Computed values

At the r²SCAN level, Bi₄O₇ (#2) (-1.5% biaxial strain in the (100) plane) shows a lattice parameter a of 6.816 angstrom, a length of lattice vector b of 6.901 angstrom, a cell length c of 7.700 angstrom, a ρ_calc of 9.341 g/cc, an average nearest-neighbor distance of 2.132 angstrom and a shortest Bi–X distance (X in the first shell) of 2.066 angstrom. In the lab, Bi4O7 (P-1) shows a = 6.725, b = 6.995, c = 7.796 Å (295 K, synchrotron and neutron powder diffraction, on the paper's own axes).

At the optB88-vdW level, Ir₂Mg₂Y (#139) (on the lattice of Mg2YFe2) shows a density of states N(E) averaged over approximately EF ± 0.2 eV of 0.427 states/eV per atom.

At the HSE12s level, GaTaZr (#129) shows a density of states N(E) averaged over approximately EF ± 0.2 eV of 0.611 states/eV per atom.

At the PET-OMat-S (machine-learned potential) level, Cs₃O₂S₂V (#44) (remark: without LO-TO splitting) shows a top zone-centre optical mode of 828 1/cm.

According to r²SCAN, BaS₂Se₂Tl₂ (#66) (remark: without LO-TO splitting) has a top zone-centre optical mode of 304 1/cm.

At the HSE06 level, Cs₃S₂Se₂Ta (#42) (+2% biaxial strain in the (001) plane) shows a theoretical smallest direct gap of 3.392 eV, an E_strain of 3.099 meV/atom and a mean in-plane stress σ∥ (positive = tensile) of 0.593 GPa.

According to HSE06, Pb3MgSe4 (P4/mmm) has a heat of formation of -0.74 eV per atom.

At the PET-OMat-S (machine-learned potential) level, Au₄Sc (#87) (+1.6% uniaxial strain along [110]) shows an E_strain of 1.357 meV/atom and a σ_uniaxial (tensile > 0) of 1.461 GPa.

At the LDA level, GeMg₂O₆Si (#146) (remark: doubtful: it includes the strain energy of another functional's geometry) shows a mixing energy relative to MgGeO₃ and MgSiO₃ in the R3̄ structure of 5.667 meV/atom.

At the PBEsol+DMFT level, MoAl (Pm-3m) shows a largest long-lived d-shell local moment in the paramagnetic state of 0.427 μ_B, a largest instantaneous d-shell moment m_inst of 1.854 μ_B and a quasiparticle mass enhancement of 1.316.

At the PBEsol level, O₂W (#225) (at 5 GPa) (remark: without LO-TO splitting) shows a top zone-centre optical mode of 568 1/cm.

According to DD-r2SCANH, O₄VY (#141) (at 3 GPa) has a theoretical band gap of 5.35 eV. In experiments on O4VY (I41/amd) at ambient pressure, the band gap is 3.5 eV (host of activated phosphor).

According to AM05, MgSb₂Sr₂ (#36) (-2.4% uniaxial strain along [001]) has a volume per atom of 33.1 A^3/atom.

At the PBEsol level, CaO₄Y₂ (#227) shows a relative permittivity εr (electronic contribution, averaged over directions) of 3.776, an isotropically averaged refractive index n(λ → ∞) of 1.943 and a double refraction (ne − no) of 0.000.

At the r²SCAN level, La₂RhScZn₂ (#139) shows a ρ_calc of 6.777 g/cc, an average nearest-neighbor distance of 3.042 angstrom, a lattice parameter a of 5.050 angstrom, a cell length c of 21.38 angstrom, a mean interatomic distance between scandium and its 8 nearest neighbouring atoms of 3.018 angstrom and a mean interatomic distance between lanthanum and its 8 nearest neighbouring atoms of 3.133 angstrom.

According to HSE06+D3(BJ), Br₇IMg₂V₂ (#8) (remark: not the ground state) has a bulk modulus B0 of 25 GPa.

At the LAK level, TiRu2RhAl2 (Cmmm) shows a theoretical band gap of 0.00 eV.

According to PET-MAD-S 1.6 (machine-learned potential), CsRbGeCl4 (I4mm) (+1% uniaxial strain along [110]) (remark: without LO-TO splitting) has a top zone-centre optical mode of 202 1/cm.

At the r²SCAN level, Ge3Si2C (P3m1) (-1% biaxial strain in the (10-10) plane) shows a density of states N(E) averaged over approximately EF ± 0.2 eV of 0.061 states/eV per atom, an E_strain of 2.462 meV/atom and a mean in-plane stress σ∥ (positive = tensile) of -2.215 GPa.

At the PET-MAD-S 1.6 (machine-learned potential) level, AuCuMg₄ (#97) shows a shear modulus (VRH average) of 21.87 GPa, an E_VRH of 58.38 GPa, a c11 of 73.66 GPa, a c12 of 60.52 GPa, a c13 of 38.02 GPa and a c33 of 109.9 GPa.

At the HSE06 level, As₄BeGeSiZn (#82) shows a c13 of 51.51 GPa, a c33 of 128.4 GPa, a c44 of 65.43 GPa, a Poisson's ratio νH in the Hill approximation of 0.221, an aggregate compressional wave velocity VP of 5.547 km s⁻¹ and a transverse elastic wave velocity in the polycrystal of 3.318 km s⁻¹.

At the LDA level, AlAs₃GaIn₂N (#8) (remark: doubtful: the gap is so narrow that the bands may be crossed or inverted) shows a theoretical band gap of 0.05 eV.

According to PBEsol+DMFT, YMn2Ga2C (P4/mmm) (-3% uniaxial strain along [100]) has a theoretical band gap of 0.00 eV.

At the r²SCAN level, BaCoIn₃ (#221) (remark: doubtful) shows a density of states N(E) averaged over approximately EF ± 0.2 eV of 0.574 states/eV per atom.

According to HSE06+D3(BJ), Cl₄SW (#2) has a heat of formation of -0.89 eV per atom.

According to PET-MAD-S 1.6 (machine-learned potential), CaRh3InGe (P-6m2) has a heat of formation of -0.55 eV per atom.

According to TM, SSeZr (#166) (on the lattice of PtSSe) has a density of states N(E) averaged over approximately EF ± 0.2 eV of 0.102 states/eV per atom.

According to LDA, Cd₂PbSe₄Zn (#6) (-1.2% biaxial strain in the (001) plane) has a theoretical band gap of 0.57 eV.

At the PBEsol level, TiMo2Cr (P4/mmm) shows a bulk modulus B0 of 226 GPa.

According to HSE06, Co₂Ge₂Y (#139) (-3% biaxial strain in the (001) plane) has a theoretical band gap of 0.00 eV.

At the HSE06 level, Sc2PdAg (Fm-3m) shows a heat of formation of -0.66 eV per atom.

According to r²SCAN, Cu₄NiSn (#216) has a heat of formation of 0.12 eV per atom.